Calculated properties

formula, symmetry, case, method, remark, work function [eV], lab value
NiAs-type SnCu, "P63/mmc, hexagonal", "(10-10) facet, 7.3 Å thick layer", PBE, -, 4.2, -
PbSnSe2Te, "R3m, rhombohedral", "atomically thin sheet, 1 layer thick", rVV10, doubtful, 5.1, -
WReS3Te, P21/m, "sheet, 1 layer", r²SCAN, doubtful, 4.8, -
MnZn, "Pm-3m, cubic", "(110) facet, 8.5 Å thick layer", PBE, not the ground state, 4.6, -
TiNiGe2, "Pmn21, orthorhombic", "(100) facet, 5.8 Å thick layer", optB88-vdW, -, 4.5, -
CrB-type CaSi, Cmcm, "(100) surface, 4.5 Å film", r²SCAN, -, 3.2, -
PtPdSi2, "Pmc21, orthorhombic", "(010) facet, 17.8 Å thick layer", LDA, -, 5.0, -
rhombohedral germanium monoselenide, -, "atomically thin sheet, number of layers: 3", optB88-vdW, doubtful, 5.2, GeSe (Pnma): work function = 5.27 eV (photoemission)